Calculated properties

ScInSiGeO7 (space group P1), substitutional N on the O site (NO) (site 2 of 7), site fraction 1/21 by DFT (PBE) => calculated maximum bandgap in the neighbourhood of the Fermi energy 1.748 eV, calculated energy separation between the highest filled and lowest empty states 1.189 eV
Mg3Zn5S8 (space group Pm), neutral S vacancy (site 6 of 8), 32-atom cell by hybrid DFT (HSE06) => calculated maximum bandgap in the neighbourhood of the Fermi energy 2.406 eV, calculated energy separation between the highest filled and lowest empty states 2.406 eV
Ruddlesden–Popper Ba3Zr2O7, neutral Zr vacancy (VZr), supercell of 24 atoms by HSEsol => calculated maximum bandgap in the neighbourhood of the Fermi energy 2.268 eV, calculated energy separation between the highest filled and lowest empty states 0.000 eV, total spin magnetic moment of the cell 4 Bohr magnetons, maximum site-projected spin moment 0.885 Bohr magnetons
KMgAs (space group Pmmn), Ag substituting for Mg, under -3% of biaxial strain in the (100) plane (on the ordered crystal's own axes), 1 in 8 by DFT (PBE) => calculated maximum bandgap in the neighbourhood of the Fermi energy 1.099 eV, calculated energy separation between the highest filled and lowest empty states 0.000 eV
MgZnO2 (space group R-3m), neutral native O interstitial (O_{i}), biaxial ε_∥ = -1.6% in (0001) ({111} in cubic indices), 28 atoms/cell by HSEsol => calculated maximum bandgap in the neighbourhood of the Fermi energy 4.381 eV, calculated energy separation between the highest filled and lowest empty states 4.381 eV; vs experimental value: Mg0.5Zn0.5O (alloy): band gap 4.5 eV (film, metastable solid solution)
Ga2PAs (space group R3m), substitutional C on the As site (CAs) (site 1 of 2), site fraction 1/8 by DFT (PBEsol) => calculated maximum bandgap in the neighbourhood of the Fermi energy 0.714 eV, calculated energy separation between the highest filled and lowest empty states 0.000 eV; vs experimental value: undoped Ga2PAs (alloy, F-43m): band gap 2.0 eV (300 K)
spinel CdIn2O4 (space group Fd-3m), neutral Cd vacancy (VCd), supercell of 28 atoms by DFT (PBE) => calculated maximum bandgap in the neighbourhood of the Fermi energy 0.819 eV, calculated energy separation between the highest filled and lowest empty states 0.061 eV
Ga2AlAs3 (space group P21), substitutional Te on the As site (TeAs) (next to 3 Al and 1 Ga), site fraction 1/12 by DFT (LDA) => calculated maximum bandgap in the neighbourhood of the Fermi energy 0.536 eV, calculated energy separation between the highest filled and lowest empty states 0.000 eV
Si4N4SeO (space group Cm), neutral native N interstitial (N_{i}), supercell of 30 atoms by HSE06@PBE (remark: doubtful) => calculated maximum bandgap in the neighbourhood of the Fermi energy 2.513 eV
Be5ZnO6 (space group Cm) by PBEsol+D3 => calculated maximum bandgap in the neighbourhood of the Fermi energy 4.647 eV, calculated energy separation between the highest filled and lowest empty states 4.647 eV
phenacite-type Ge3N4, substitutional Sb on the Ge site (SbGe), site fraction 1/12 by LAK => calculated maximum bandgap in the neighbourhood of the Fermi energy 2.135 eV, calculated energy separation between the highest filled and lowest empty states 0.000 eV
InGa3S4 (space group P3m1), substitutional P on the S site (PS) (site 2 of 4), site fraction 1/16 by r2SCAN+rVV10 => calculated maximum bandgap in the neighbourhood of the Fermi energy 1.081 eV, calculated energy separation between the highest filled and lowest empty states 0.000 eV
GeSi5 (space group P2/m) by PBE0@PBE => calculated maximum bandgap in the neighbourhood of the Fermi energy 1.750 eV, calculated energy separation between the highest filled and lowest empty states 1.750 eV
half-Heusler TiPtSn, neutral Pt on the Sn site (PtSn), supercell of 24 atoms by PW91 => calculated maximum bandgap in the neighbourhood of the Fermi energy 0.319 eV, calculated energy separation between the highest filled and lowest empty states 0.000 eV
CaZn3O4 (space group R3m), F substituting for O (site 2 of 4), 6.25% F by DFT (LDA) => calculated maximum bandgap in the neighbourhood of the Fermi energy 0.977 eV, calculated energy separation between the highest filled and lowest empty states 0.000 eV
Li2Zn2PAs (space group R3m), +1.2% biaxial strain in the (0001) plane ({111} of the parent cubic lattice) by DFT (r2SCAN) => calculated maximum bandgap in the neighbourhood of the Fermi energy 1.344 eV, calculated energy separation between the highest filled and lowest empty states 1.344 eV